Calculated properties

When monoclinic InGaO3 (C2/m) (+1.5% biaxial strain in the (010) plane) is calculated with PET-OMat-S (machine-learned potential), the volume is 13 Å^3/atom. In experiments on unstrained InGaO3 (P63/mmc), the volume is 11.42 Å³/atom (diffraction).
When Cd4S3Se (Pmm2, No. 25) (+1.6% (001) biaxial strain) is calculated with DFT (r2SCAN), the volume is 26 Å^3/atom.
We ran AM05 on BiCa6N2Sn (Fm-3m, No. 225) and found that its volume is 23 Å^3/atom.
When Bi4Sb2Te5Se (P3m1) (+1% biaxial strain in the (0001) plane) is calculated with SevenNet-0+D3(BJ) (machine-learned potential), the volume is 32 Å^3/atom.
When MgInTe2I (P2/m) is calculated with DFT-PBEsol, the volume is 32 Å^3/atom.
When Pd4SiGe3 (Pm) is calculated with DFT-PBE, the volume is 16 Å^3/atom.
When AlGa3In2N6 (Cm, No. 8) (+0.75% (100) biaxial strain) is calculated with GFN1-xTB (tight binding), the volume is 14 Å^3/atom.
When wurtzite TeZn is calculated with DFT-PBEsol, the volume is 29 Å^3/atom. As measured, it has a volume of 27.59 Å³/atom (diffraction).
We ran MACE-MPA-0 (machine-learned potential) on HgMg3S2Se2 (P3m1) (-1% biaxial strain in the (11-20) plane) and found that its volume is 26 Å^3/atom.
When Al3As2P (Imm2, No. 44) (-1% axial strain in the [010] direction) is calculated with GFN1-xTB (tight binding), the volume is 21 Å^3/atom.
When Ge2SSe3 (P3m1, No. 156) is calculated with DFT (LDA), the volume is 21 Å^3/atom.
When cuprite Cu2O (+1.2% (110) biaxial strain) is calculated with rigid-ion Morse (force field), the volume is 13 Å^3/atom. When unstrained Cu2O (Pn-3m) is measured, the volume is 12.96 Å³/atom (diffraction).
We ran SevenNet-l3i5 (machine-learned potential) on AlAsBiP (Pmm2, No. 25) (2 GPa) and found that its volume is 27 Å^3/atom.
When HfKLaO6Sn (P4mm, No. 99) (+2.4% (001) biaxial strain) is calculated with MACE-MPA-0 (machine-learned potential), the volume is 14 Å^3/atom.
We ran PBE+D3(BJ) on B3N4Sc (Imm2, No. 44) and found that its volume is 10 Å^3/atom.
When B4CoLu2Ru5 (Cmmm, No. 65) (-1% (010) biaxial strain) is calculated with PET-OMAD-S (machine-learned potential), the volume is 12 Å^3/atom.
When C15 Al2Sc (-0.75% axial strain in the [111] direction) is calculated with DFT-PBE, the volume is 18 Å^3/atom.
We ran SevenNet-l3i5 (machine-learned potential) on AlB4Cr3 (Pmmm, No. 47) (+3% axial strain in the [010] direction) and found that its volume is 9 Å^3/atom. When unstrained AlB4Cr3 (Pmmm) is measured, the volume is 8.83 Å³/atom (diffraction).
When EuAgBi (P63/mmc) (+3% biaxial strain in the (0001) plane) is calculated with DFT-PBEsol, the volume is 27 Å^3/atom. In the lab, unstrained EuAgBi (P63/mmc) shows a volume of 27.94 Å³/atom (diffraction).
When HfNb2Si4Ti (Pm, No. 6) is calculated with DFT (r2SCAN), the volume is 16 Å^3/atom.
When Cd3SnS2Se2 (P3m1) is calculated with MACE-MPA-0 (machine-learned potential), the volume is 30 Å^3/atom.
When Fe5CuSe6 (R-3) is calculated with DFT-PBE, the volume is 16 Å^3/atom.
We ran PET-OMat-S (machine-learned potential) on Co3Fe2Ni3 (P-4m2, No. 115) (+1% (001) biaxial strain) and found that its volume is 11 Å^3/atom.
We ran GFN1-xTB (tight binding) on AlAsGaP (Pmc2_1, No. 26) (0.5 GPa) and found that its volume is 22 Å^3/atom.
When C3Mo2SiZr2 (P6_3mc, No. 186) (-3% axial strain in the [0001] direction) is calculated with PET-MAD-S 1.6 (machine-learned potential), the volume is 13 Å^3/atom.
We ran vdW-DF-cx on MnCo3PtNi3 (P-4m2) and found that its volume is 11 Å^3/atom.
When AlAsInP (Pmm2, No. 25) is calculated with PBE+D3(BJ), the volume is 24 Å^3/atom.
When NbSi2W (Pmmm, No. 47) (3 GPa) is calculated with DFT (r2SCAN), the volume is 15 Å^3/atom.
We ran DFT (r2SCAN) on BaLi4MgSi2 (Pmm2, No. 25) (-2.4% (100) biaxial strain) and found that its volume is 20 Å^3/atom.
When B2 RuV (Pm-3m, No. 221) is calculated with SevenNet-l3i5 (machine-learned potential), the volume is 14 Å^3/atom. In the lab, it shows a volume of 13.50 Å³/atom (diffraction).
We ran DFT-PBEsol on zinc-blende FeN (F-43m) (+1.6% uniaxial strain along [110]) and found that its volume is 9 Å^3/atom. In experiments on unstrained FeN (F-43m), the volume is 9.99 Å³/atom (diffraction).
When BLi3N2 (I4_1/amd, No. 141) is calculated with DFT-PBEsol, the volume is 9 Å^3/atom. In experiments on BLi3N2 (P42/mnm), the volume is 9.45 Å³/atom (diffraction).